Computed values

LuBiCl6 in R-3, no. 148
functional: r²SCAN+rVV10, averaged at 300 K
mean hole mass: 2.62 mₑ

Ca2Ni2O5 in C2, no. 5
functional: r²SCAN+U
largest atomic moment: 0.78 μB
magnetisation: 0.00 T
lead of parallel spins over the best other order: -10.4 meV per magnetic atom

Si: the Si(001) surface with 1 As, 2 P and 2 H added, structure 4b1b35
functional: r2SCAN meta-GGA
energy from the start: -2.93 eV

BaLaPt(010) slab in Cmcm, no. 63
functional: DFT (PBE)
surface energy: 0.23 J/m²

Ir5InGa4 in P4/mmm, no. 123
functional: r2SCAN meta-GGA
shear modulus: 78 GPa
Young's modulus: 209 GPa

K2Cu9S6 in P422, no. 89
functional: r2SCAN meta-GGA
density: 4.88 g/cm³
cohesive energy: 3.66 eV/atom
states at Fermi level: 0.448 per eV per atom

fluorite-type PtGa2 in Fm-3m, (111) surface
functional: PET-MAD, on a structure that it relaxed and DFT didn't
adsorption energy of O by a learned potential, which relaxed the structure: 1.29 eV
adsorption energy of CO by a learned potential, which relaxed the structure: -0.56 eV
adsorption energy of O less that of CO by a learned potential, which relaxed the structure: 1.85 eV

RbKSiF6 in F-43m, no. 216
functional: an estimate of Eu²⁺'s light (r²SCAN+U ΔSCF and a learned potential's force constants, scaled to measurement)
estimated energy of Eu²⁺'s 5d-4f emission: 3.71 eV

Ba2CeO4 in Pbam, no. 55
functional: r2SCAN meta-GGA
density: 6.12 g/cm³
energy above competing phases: -11 meV/atom
cohesive energy: 6.02 eV/atom

LaGeSi in I41md
functional: DFT (PBEsol)
net moment: 0.00 μB per atom

beryllium-doped GaAs with a dopant concentration of 10^18.5 cm⁻³, annealed at 550 °C after growth at 550 °C, an anion share of 0.57 and a hydrogen partial pressure of 10^−1 bar
functional: VASP (PBEsol with hybrid band edges)
log10 of the holes per cm³: 18.50
log10 of the compensating charge per cm³: 13.67
supersaturation: -0.348 eV

Pt2CdZn(001) slab in P4/mmm, no. 123
functional: DFT (PBE)
work function: 3.95 eV

RaPtP(11-20) slab in P-6m2, no. 187
functional: r2SCAN meta-GGA
work function: 2.73 eV

Al3InP4 with a dopant density of 3 × 10¹⁶ cm⁻³ over a thickness of 1.4 µm
functional: band-to-band tunnelling in the simulated diode, from HSE06-matched PBE bands
remark: an upper limit
log10 of the tunnelling current at breakdown: -20 A/cm²

alpha-sodium manganese dioxide in C2/m, no. 12
functional: r²SCAN+U
net moment: 0.00 μB per atom

PrPt in Pnma, no. 62
functional: r2SCAN meta-GGA
remark: 4f levels left out
computed band gap: 0.00 eV

BaPd2Si(110) slab in Cmcm, no. 63
functional: r2SCAN meta-GGA
surface energy: 0.85 J/m²

LiBaSb(0001) slab in P6_3/mmc, no. 194
functional: r²SCAN+rVV10
surface energy: 0.78 J/m²

K4OBr2 in I4/mmm
functional: r2SCAN meta-GGA
net moment: 0.00 μB per atom

YbAu2 in I4/mmm, no. 139
functional: r²SCAN+rVV10
density: 15.42 g/cm³
energy above competing phases: -35 meV/atom
cohesive energy: 4.11 eV/atom
states at Fermi level: 1.52 per eV per atom

LiOs in P4/nmm, no. 129
functional: DFT (PBE)
density: 11.25 g/cm³
cohesive energy: 4.78 eV/atom
states at Fermi level: 0.92 per eV per atom

Cu2ZrGeS4 in Cm, no. 8
functional: r2SCAN meta-GGA
energy of formation: -0.84 eV per atom

rock-salt lanthanum monoselenide in Fm-3m, no. 225
functional: r²SCAN+rVV10
volume: 28.1 Å³ per atom
experiment: volume = 27.60 Å³/atom (diffraction)

BaBe3O4 in P-62c
functional: r2SCAN meta-GGA
hole self-trapping energy: 0.50 eV
depth of the self-trapped hole's level: 1.47 eV

CuGaO2 grown at 670 °C (anion share 0.4, Cu share 1) with Mg at a doping level of 10^20.4 cm⁻³
functional: our DFT code (r²SCAN)
log10 of the holes per cm³: 19.03
log10 of the solubility per cm³: 21.48
supersaturation: -0.512 eV

Na9Li19Si7O28 in P1, no. 1, oxygen self-interstitial (O_i)
functional: r2SCAN meta-GGA
binding energy of one added O atom: 0.09 eV
volume that one added O atom takes up: 11.9 Å³

Tm3Cu4Si4(110) slab in Immm, no. 71
functional: r2SCAN meta-GGA
remark: on (110), nearest to Si and Tm
barrier to splitting adsorbed NH3 in r2SCAN: 0.86 eV
transition-state energy for splitting NH3 in r2SCAN: -0.35 eV
energy of NH3's fragments side by side in r2SCAN: -1.34 eV

RbLaV2O7 in P6_3/mmc, no. 194
functional: r2SCAN meta-GGA
net moment: 0.00 μB per atom

LaYRu4 in P-3m1, (0001) surface
functional: DFT (PBE)
surface energy: 1.20 J/m²

TbPtP in P-6m2, no. 187
functional: DFT (PBEsol)
remark: 4f levels left out
computed band gap: 0.00 eV

K3Cu3Nb2Se8 in C2/c, no. 15, hydrogen interstitial (H_i)
functional: r²SCAN+rVV10, against HSE06's band edges
defect's deepest level, from the nearer band edge: 1.17 eV
defect's donor level, below the conduction-band bottom: 1.17 eV
defect's acceptor level, above the valence-band top: 1.25 eV

LaThAl6 in P-6m2, no. 187
functional: r2SCAN meta-GGA
energy of formation: -0.46 eV per atom